Calculated properties

SrYSi4 (I-4m2), on the lattice of SrYAl4 by GGA-PBEsol -> D(E) averaged from about 0.2 eV below to about 0.2 eV above EF 0.392 states/eV per atom
Ti2MoAl (P4/mmm) by SCAN+rVV10 -> D(E) averaged from about 0.2 eV below to about 0.2 eV above EF 0.612 states/eV per atom, average Fermi velocity 3.734 10⁵ m/s
Ca3SnF2 (Cmcm) by HSE06 -> atomic volume 23.1 Å^3/atom
manganese hexafluorotitanate (MnTiF6) (P-1) by GGA-PBEsol -> lattice parameter along the a axis 5.425 Å, lattice parameter b 5.426 Å, cell parameter along the c axis 5.532 Å, mass per unit volume 3.095 g cm⁻³, mean nearest-neighbour distance 1.900 Å; vs observed: MnTiF6 (VF3 type, R-3c): density = 3.09 g/cm³ (powder, X-ray density)
FeTaF6 (Fm-3m), +2% [001] uniaxial strain, lateral dimensions fixed by PBEsol+DMFT -> long-time d-shell moment in the paramagnet (maximum over sites) 3.941 μ_B, max. instantaneous d moment 3.953 μ_B
Al3Ga5C2O8 (P1) by vdW-DF2 -> conduction-band effective mass 0.31 m₀
TiP2O6F2 (P-3m1), biaxial ε∥ = +1.5%, (0001) plane by HSE06+BSE -> electron–hole binding energy of the lowest direct excitonic state 1.387 eV, energy of the first bright exciton 3.136 eV, n_BSE(589 nm) 1.869
ordered Ge0.75Si0.25 (Pmma) by GGA-PBEsol -> lowest zone-center optical phonon frequency (negative if imaginary) 68.37 1/cm
Ba3Sb2O8 (R-3m), +2.4% biaxial strain in the (0001) plane, other dimensions held by DSH -> calculated band gap Eg 6.42 eV
PtCo2 (Cmcm) by r²SCAN -> atomic volume 12.5 Å^3/atom
Sc2TiN (Immm) by PET-OMAD-S (machine-learned potential) (remark: without LO-TO splitting) -> maximum zone-center phonon frequency (no LO-TO splitting) 580 1/cm
BaCrNiAs2 (I-4m2), biaxial ε∥ = +2.4%, (100) plane by LDA -> magnetic moment per atom 0.39 Bohr magnetons per atom
Pd4Al3 (Immm) by HSE06 -> D(E) averaged from about 0.2 eV below to about 0.2 eV above EF 0.291 states/eV per atom
Mg3Zn4S7 (R3m) by GGA-PBEsol -> static dielectric constant 8.1
CsIrO2 (R-3m) by mBJ -> conduction-band effective mass 0.78 m₀
Sr3Cr2O6 (I4/mmm) by rigid-ion Morse (force field) -> bulk modulus B 110 GPa
KLi2PS4 (I-42m), on the lattice of KLi2AsS4 by HSE06 -> calculated min. direct gap 3.673 eV
ordered Zr2Sn0.5Ge0.5 (Imma) by GAM -> D(E) averaged from about 0.4 eV below to about 0.4 eV above EF 0.771 states/eV per atom
MgScPt (Cmcm), biaxial ε∥ = -3%, (001) plane by LDA -> calculated band gap Eg 0.00 eV
Ti2Ge (I4/mcm) by r²SCAN+SOC -> E_form -0.62 eV atom⁻¹
ZrNb2ReS8 (P3m1), +1.6% biaxial strain in the (0001) plane by v2-sregTM (remark: doubtful: the cells may be in different spin or electronic states, so their differences needn't come from the stated change) -> magnetic moment per atom 0.01 Bohr magnetons per atom
CsInSe (Cmcm) by HISS (remark: doubtful: the gap is so narrow that the bands may be inverted) -> conduction-band effective mass 0.06 m₀
InGa2AlP4 (C2/m) by MACE-MPA-0 (machine-learned potential) (remark: without LO-TO splitting) -> maximum zone-center phonon frequency (no LO-TO splitting) 277 1/cm
SrZnO2 (Pnma) by PBEsol+D3(BJ) (remark: doubtful: this method may have relaxed the cell to another structure than the given one) -> atomic volume 12.7 Å^3/atom; vs observed: volume = 13.90 Å³/atom (diffraction)
rock-salt CdS (Fm-3m), -1% biaxial strain in the (110) plane by r²SCAN -> calculated band gap Eg 0.68 eV; vs observed: unstrained CdS (phase not stated): band gap = 2.4 eV (bulk crystal)
TiIrCo4 (F-43m) by PBEsol+SOC -> magnetic moment per atom 0.98 Bohr magnetons per atom
TiCo2ZnGe2 (P-3m1) by TPSS (remark: doubtful: it includes the strain energy of another functional's geometry) -> E_form -0.32 eV atom⁻¹
zinc oxide (ZnO) (F-43m), +2.4% [001] uniaxial strain, lateral dimensions fixed by LDA (remark: without LO-TO splitting) -> maximum zone-center phonon frequency (no LO-TO splitting) 397 1/cm; vs observed: ZnO (P63mc): highest zone-centre phonon = 552 cm⁻¹ (the silent B1 mode, at 10 K, by inelastic neutron scattering, on a single crystal)
BaCu2 (Fd-3m), keeping the BaPd2 lattice by r²SCAN -> mean nearest-neighbour distance 2.996 Å, mean Cu-site bond distance (CN = 6) 2.833 Å
Lu4N2O3 (C2/m) by HSE06 -> calculated band gap Eg 3.12 eV
chalcopyrite CuBSe2 (I-42d), biaxial ε∥ = +1.5%, (001) plane by HSE12 -> calculated band gap Eg 2.61 eV
SrMg2H6 (P-31m), (11-20) in-plane biaxial strain of -2.25%, no out-of-plane cell relaxation by r²SCAN (remark: without LO-TO splitting) -> maximum zone-center phonon frequency (no LO-TO splitting) 1399 1/cm